DFT results

## C4H12P10S8 (space group P-1), at 2 GPa
r2SCAN+D3(BJ) results
computed smallest direct gap: 0.812 eV

## Y3ScO6 (space group R-3), +2.25% biaxial strain in the (10-10) plane
PBEsol results
mean electron mass: 0.54 electron masses

## C2Ge2TiW3 (space group P3m1, No. 156)
r2SCAN results
computed band gap: 0.00 eV

## C6H2B2Cl2O4 (space group P-1, No. 2), at 2 GPa
HSE06+D3 results
longest distance from C to its first shell of neighbours: 1.390 Å
change in volume: -13.16 %

## Cd3MgS3Se2Zn (space group Cm, No. 8), Cm order with 42% unlike pairs
r2SCAN results
energy relative to the Cm order with 37% unlike pairs: -11.00 meV/atom

## ZrAgGa (space group P-62m)
PET-MAD-S 1.6 (machine-learned potential) results
volume: 18.5 Å³ per atom

## C3S2Ti6 (space group C2/m, No. 12)
MS-PBEl results
density of states within about 0.4 eV of the Fermi level: 0.488 states/eV per atom

## Ag5NiPt4 (space group Pmmm, No. 47)
MACE-MPA-0 (machine-learned potential) results
volume: 16.2 Å³ per atom

## GeSi13 (space group Cm), +1.6% uniaxial strain along [010], other dimensions held
r2SCAN results
hole mass (harmonic mean over directions): 0.214 m_e
energy relative to the unstrained cell: 3.069 meV/atom
uniaxial stress, positive in tension: 3.011 GPa

## F2NpO2 (space group R-3m, No. 166), +3% uniaxial strain along [11-20]
rVV10 results
largest spin moment on one atom: 0.785 μB
uniaxial stress, positive in tension: 3.455 GPa

## Ag2O4PbSi (space group I-4, No. 82), at 16 GPa
PBEsol results
computed band gap: 1.20 eV

## Cl2O2S (space group Fdd2, No. 43)
HSE06+D3(BJ) results
energy of formation: -0.89 eV per atom

## Zr3Rh2Ga4 (space group P-6), at 16 GPa
HSE06 results
density of states within about 0.2 eV of the Fermi level: 0.178 states/eV per atom

## CrHfN4Ti2 (space group R3m, No. 160)
r2SCAN results
volume: 9.9 Å³ per atom

## L12 Pd3Ti
HSE06 results
energy of formation: -0.77 eV per atom
observed: Pd3Ti (P63/mmc): formation enthalpy -260 kJ/mol, or -0.674 eV per atom

## SrRu2O6 (space group P-31m), -0.75% biaxial strain in the (11-20) plane
N12 results
volume: 13.4 Å³ per atom

## AgW3 (space group Fm-3m, No. 225)
EAM (force field) results
remark: without LO-TO splitting
top optical phonon: 194 cm⁻¹

## HgS3Se2Zn4 (space group I-4m2, No. 119)
PBEsol results
elastic constant C13: 58.68 GPa
elastic constant C33: 93.38 GPa
elastic constant C44: 36.94 GPa
Poisson's ratio (Hill average): 0.326
longitudinal speed of sound in a polycrystal: 4.386 km/s
transverse speed of sound in a polycrystal: 2.227 km/s

## AuGe2Sr (space group Cmcm, No. 63), +2% biaxial strain in the (001) plane, other dimensions held
MACE-MPA-0 (machine-learned potential) results
energy relative to the unstrained cell: 6.971 meV/atom
mean in-plane stress, positive in tension: 2.266 GPa

## AsAuCs2 (space group Cmcm, No. 63), on the lattice of Cs2AuSb
GW (G₀W₀@PBEsol) results
computed smallest direct gap: 1.288 eV

## AlB2-type TaB2 (space group P6/mmm)
PBEsol results
volume: 9.0 Å³ per atom
observed: volume 8.81 Å³/atom (diffraction)

## Ag8Al (space group I4/mmm, No. 139)
PET-OMAD-S (machine-learned potential) results
volume: 16.4 Å³ per atom

## CePd2Zn3 (space group P6/mmm, No. 191)
r2SCAN results
net moment: 0.23 μB per atom

## C2Ca (space group I4/mmm, No. 139), +1.5% biaxial strain in the (001) plane
optB88-vdW results
hole mass (harmonic mean over directions): 2.619 m_e
energy relative to the unstrained cell: 2.799 meV/atom
mean in-plane stress, positive in tension: 1.813 GPa

## rock-salt NY (space group Fm-3m, No. 225)
PBEsol results
volume: 14.3 Å³ per atom
observed: volume 14.50 Å³/atom (diffraction)

## CoMn5Ni (space group R3m, No. 160), +1% biaxial strain in the (0001) plane
PBEsol results
density of states within about 0.2 eV of the Fermi level: 1.456 states/eV per atom
energy relative to the unstrained cell: 3.974 meV/atom
mean in-plane stress, positive in tension: 5.946 GPa

## Cu2MgS4Si (space group Pmn21, No. 31), +1.5% biaxial strain in the (100) plane
PBEsol results
computed band gap: 1.65 eV
observed: unstrained Cu2MgS4Si (orthorhombic, Pmn21): band gap 3.2 eV

## Ge2TaV2 (space group P4/mbm, No. 127), +2% uniaxial strain along [100], other dimensions held
PBEsol results
reflectance at 589 nm: 53.87 %
refractive index at 589 nm: 3.277
extinction coefficient at 589 nm: 3.182
refractive index at 193 nm: 2.040
extinction coefficient at 193 nm: 2.684

## MnV15 (space group Cmmm, No. 65)
r2SCAN results
density of states within about 0.4 eV of the Fermi level: 1.438 states/eV per atom

## Al2In3Sb5 (space group C2/m, No. 12)
r2SCAN results
density: 6.352 g/cm³
mean distance to the nearest neighbour: 2.911 Å
lattice constant a: 13.92 Å
lattice constant b: 4.183 Å
lattice constant c: 10.44 Å
β of the conventional cell: 120.0 °

## OsP4 (space group C2221, No. 20)
PBEsol results
bulk modulus: 175 GPa

## InGaAl5P7 (space group R3m), +1% biaxial strain in the (0001) plane
revPBE0 results
volume: 21.7 Å³ per atom